First-principles data

We ran WC on InGa3Al2N6 (Cm) ((001) biaxial strain, ε_∥ = +2%, ε_⊥ = 0) and found that its calculated VBM–CBM gap is 1.5 eV.

We ran PBE on CsRbCl2 (P-3m1) (remark: without LO-TO splitting) and found that its highest Γ-point phonon frequency is 138 cm⁻¹.

When ZrW3O8 (P-4m2) is calculated with PET-OMat-S (machine-learned potential) (remark: doubtful: it relaxed to a cell whose proportions differ from the given one's by over 8%), the Hill shear modulus is 45.34 GPa, the Young's modulus (Voigt–Reuss–Hill average) is 124.8 GPa, the elastic stiffness constant C11 is 360.5 GPa, the elastic stiffness constant C12 is 117.7 GPa, the elastic stiffness constant C13 is 100.9 GPa and the elastic stiffness constant C33 is 213.7 GPa.

When KFe2Sb2 (I4/mmm) (on the lattice of KFe2As2) is calculated with SCAN, the spin polarization near the Fermi level is -7.13 % and the largest single-site spin moment (m_max) is 1.803 μB.

We ran PBE+D3(BJ) on TiSn2Se6 (C2/m) and found that its DOS near E_F (about ±0.2 eV) is 0.295 states/eV per atom.

We ran r²SCAN+D4 on KLaNBr (R3m) (remark: doubtful: it includes the strain energy of another functional's geometry) and found that its formation energy from the elements is -1.7 eV atom⁻¹.

When GeSb2S2Te2 (Cm) is calculated with HSE06, the calculated smallest direct gap is 0.264 eV.

When In2GaAl2P5 (Cm) (-3% biaxial strain in the (010) plane) is calculated with WC, the strain energy E_s is 19.46 meV/atom and the avg. in-plane stress (+ = tension) is -4.647 GPa.

When CsGeI2Br (Pmmm) is calculated with PBE, the conduction-band effective mass is 0.21 mₑ.

When a 2D sheet of indium monoselenide is calculated with HSE06@PBE, the calculated smallest direct gap is 2.499 eV.

When manganese chromite (F-43m) (-1% (001) biaxial strain) is calculated with SevenNet-0 (machine-learned potential), the volume per atom is 11 Å^3/atom. As measured, unstrained MnCr2O4 (Fd-3m) has a volume of 10.72 Å³/atom (diffraction).

We ran GFN1-xTB (tight binding) on 8H-silicon carbide (uniaxially strained by -0.75% along [11-20]) and found that its volume per atom is 11 Å^3/atom. Experimentally, unstrained SiC (8-layer polytype, P63mc) has a volume of 10.34 Å³/atom (diffraction).